compound, symmetry, system, functional, remark, result, expt.
Ga3P2Sb, I-4m2, -, DFT-PBE, -, bulk elastic modulus 65 GPa, -
Ni5Pt, Pmmm, -2% uniaxial strain along [001], DFT-PBE, -, longest Pt bond length in the first coordination shell 2.601 angstrom; average strain perpendicular to the loading direction 0.664 %, -
ordered Al0.5Ga0.5CuO2, P-3m1, -, GW (G₀W₀@PBE), -, theoretical smallest direct gap 2.997 eV, -
AlHgO2, R-3m, -, DFT-PBEsol, -, volumetric mass density 9.311 g/cc; mean nearest-neighbor separation 2.142 angstrom; lattice parameter a 2.883 angstrom; c lattice constant 19.30 angstrom; Hg-site bond length averaged over the 12 nearest neighbours 2.842 angstrom, -
ordered GaSe0.5S0.5, -, free-standing 2D crystal, DFT-PBEsol, -, theoretical band gap 2.0 eV, -
MgO2Sn, Imma, "-3.6% uniaxial strain along [010], other dimensions held", PET-OMAD-S+D3(BJ) (machine-learned potential), -, total energy per atom referenced to zero strain 14.64 meV/atom; longitudinal stress in uniaxial tension (+) or compression (−) -8.440 GPa, -
ordered Hg0.5Cd0.5S0.5Te0.5, P3m1, -, DFT (LDA), -, lowest optical phonon frequency at Γ (imaginary shown as negative) 22.01 cm^-1, -
Al2CS, P3m1, -, DFT-PBE, -, theoretical smallest direct gap 2.241 eV, -
InGaSe2, R3m, -, PBE+D3(BJ), -, bulk elastic modulus 29 GPa, -
ordered Sr0.5Ca1.5ZnN2, Amm2, -, DFT-r2SCAN, -, average electron effective mass 1.27 mₑ, -
ordered Mg0.4Cd0.2Zn0.4O, R3m, "+3% uniaxial strain along [0001], other dimensions held", DFT-r2SCAN, -, mean nearest-neighbor separation 2.008 angstrom; shortest O–neighbor distance in the first coordination shell 1.972 angstrom; longest O bond length in the first coordination shell 2.249 angstrom, -
Na2O6SbTa, Fm-3m, at 12 GPa, PET-MAD-S 1.6+D3(BJ) (machine-learned potential), without LO-TO splitting, highest Γ-point phonon frequency 1059 cm^-1, -
NbO6Sr2Ti, P4/mmm, "-1.5% biaxial strain in the (001) plane, other dimensions held", DFT-PBEsol, -, electronic DOS in a window of about ±0.2 eV centered on the Fermi energy 0.181 states/eV per atom; total energy per atom referenced to zero strain 8.784 meV/atom; half-trace of the in-plane stress tensor (compression negative) -7.649 GPa, -
AlCuF4, Cmmm, -, SevenNet-l3i5+D3(BJ) (machine-learned potential), -, average volume per atom 12 Å³ per atom, -
LiMn2S4, Fd-3m, -, AM05, -, theoretical band gap 0.0 eV, -
CdZn5O6, Cm, -, DFT-PBEsol, -, lattice parameter a 12.09 angstrom; cell parameter along the b axis 3.282 angstrom; c lattice constant 7.829 angstrom; volumetric mass density 5.921 g/cc; mean nearest-neighbor separation 1.987 angstrom; cell angle beta (conventional cell) 104.9 degrees, -
CaCu5-type Co5Y, -, -, MACE-MPA-0 (machine-learned potential), -, average volume per atom 14 Å³ per atom, volume 14.02 Å³/atom (diffraction)
AlAs3BIn2Sb, Cm, -, DFT-PBEsol, -, electronic DOS in a window of about ±0.2 eV centered on the Fermi energy 0.109 states/eV per atom, -
Ag3Al2Cu3, Pm, -, PET-OMAD-S (machine-learned potential), -, modulus of rigidity (Hill average) 23.09 GPa; aggregate Young's modulus Y (VRH) 65.17 GPa, -
MnNa5O4, Pmn21, spins ferromagnetic, DFT-PBE, -, average volume per atom 14 Å³ per atom, -
ordered In1.5Al0.5O3, R3, -2.4% biaxial strain in the (0001) plane, MACE-MPA-0 (machine-learned potential), -, lowest optical phonon frequency at Γ (imaginary shown as negative) 131.0 cm^-1, -
S2Se2SnTa, P3m1, -, optB88-vdW, -, average volume per atom 23 Å³ per atom, -
Al4B3P7, Cm, -, DFT-PBE, doubtful, hole eff. mass (directional harmonic avg.) 0.353 mₑ, -
InS3Sc, -, free-standing 2D crystal, DFT-HSE06, doubtful, ionisation energy 5.9 eV, -